DFT results

## paraelectric TaLiO3, +4.5% biaxial strain in the (0001) plane
DFT-PBEsol results
orientationally averaged effective hole mass (harmonic average): 2.083 m_e
direction-averaged in-plane stress σ_ip (positive for tension): 10.16 GPa

## VTaSe5 in P2/m
HSEsol results
total magnetic moment per atom: 0.10 μ_B/atom

## TiHfSr2O6 in P4/mmm
MACE-MPA-0+D3(BJ) (machine-learned potential) results
E_form: -3.49 eV/atom

## Al2B2N3P in P3m1
PBE+D3(BJ) results
theoretical density: 2.721 g/cm³
⟨d_NN⟩: 1.861 angstrom
cell length a: 2.645 angstrom
unit-cell edge length c: 14.96 angstrom
mean radius of the first coordination shell around the aluminum site: 2.345 angstrom

## ZnPtZr4 in C2/m, -1% biaxial strain in the (001) plane
MACE-MPA-0 (machine-learned potential) results
volume per atom: 20.0 Å3/atom

## FeSe in P4/nmm
rev-vdW-DF2 results
remark: doubtful
cell length a: 3.642 angstrom
unit-cell edge length c: 5.470 angstrom
theoretical density: 6.170 g/cm³
⟨d_NN⟩: 2.300 angstrom
lab value: a = 3.773, c = 5.529 Å (alpha, PbO (B10) type, X-ray diffraction), density = 6.7 g/cm³ (300 K)

## ZrSe2 in P4_2/nmc
DFT-PBE results
volume per atom: 24.2 Å3/atom

## low cristobalite (SiO2)
rigid-ion Morse (force field) results
bulk modulus K: 17 GPa
lab value: bulk modulus = 11.5 GPa (α-cristobalite (cristobalite I))

## TiZrO4 in I-4m2, -3% biaxial strain in the (001) plane, other dimensions held
DFT-PBE results
remark: without LO-TO splitting
highest-frequency Γ mode without LO–TO splitting: 734 cm-1
lab value: unstrained TiZrO4 (zirconium titanate, Zr/Ti disordered, Pbcn): highest zone-centre phonon = 790 cm⁻¹ (powder, Raman spectroscopy)

## Ca3SeTe2 in P-6m2
DFT-PBE results
volume per atom: 30.9 Å3/atom

## NiSe in Fm-3m
DFT (LDA) results
near-Fermi-level density of states (DOS, window half-width ≈ 0.4 eV): 0.714 states/eV per atom
G_H: 41.48 GPa
Young's modulus (Voigt–Reuss–Hill average): 113.6 GPa
second-order elastic constant C11: 198.8 GPa
second-order elastic constant C12: 103.4 GPa
second-order elastic constant C13: 130.8 GPa

## NbFeTe3 in P2_1/m, no spin
r²SCAN+rVV10 results
remark: doubtful: it includes the strain energy of another functional's geometry
energy relative to the ferromagnetically initialized state: 760.2 meV per Fe atom

## NiAs-type ScTe in P63/mmc, started as NiAs type
DFT-PBEsol results
near-Fermi-level density of states (DOS, window half-width ≈ 0.2 eV): 0.772 states/eV per atom
Fermi-surface average of v_F: 3.457 10⁵ m/s

## HfSiO4 in Cmmm
DFT (LDA) results
orientationally averaged effective hole mass (harmonic average): 1.608 m_e
G_H: 141.7 GPa
Young's modulus (Voigt–Reuss–Hill average): 362.2 GPa
lab value: HfSiO4 (I41/amd): Young's modulus = 297 GPa (powder, nanoindentation)

## β-Y2Si2O7
DFT-PBE results
polycrystalline transverse sound velocity: 3.906 km s⁻¹
Θ_D (elastic): 548.7 K

## Al5GaN3P3 in Cm
MACE-MPA-0 (machine-learned potential) results
Θ_D (elastic): 503.4 K

## InTe in P6_3/mmc
DFT-PBE results
E_form: -0.29 eV/atom
lab value: InTe (I4/mcm): formation enthalpy = -17.2 kcal/mol (298 K)

## TiSnTe4 in P3m1
rVV10 results
near-Fermi-level density of states (DOS, window half-width ≈ 0.2 eV): 0.640 states/eV per atom

## Al3Ga2P4As in R3m
PET-OMAD-S (machine-learned potential) results
remark: without LO-TO splitting
highest-frequency Γ mode without LO–TO splitting: 448 cm-1

## Y4LaMg5 in P4/mmm
PET-OMAD-S (machine-learned potential) results
volume per atom: 27.2 Å3/atom

## Pb2Hf2P3Cl3 in P-6m2
r²SCAN+SOC results
remark: doubtful
near-Fermi-level density of states (DOS, window half-width ≈ 0.2 eV): 0.515 states/eV per atom

## rhombohedral Ni3Se2, -1% biaxial strain in the (0001) plane
DFT-PBE results
calculated E_gap: 0.00 eV

## RhTe2 in Pnnm, +1% uniaxial strain along [010], other dimensions held
DFT-PBEsol results
remark: doubtful: the average over energy may be far from the value at the Fermi level itself, and can even change the other way
near-Fermi-level density of states (DOS, window half-width ≈ 0.2 eV): 0.735 states/eV per atom

## Ni2Fe2Mn in I4mm, +2% uniaxial strain along [001], other dimensions held
DFT-PBE results
⟨d_NN⟩: 2.446 angstrom
shortest Fe nearest-neighbour distance: 2.398 angstrom
maximum first-shell bond length around iron: 2.552 angstrom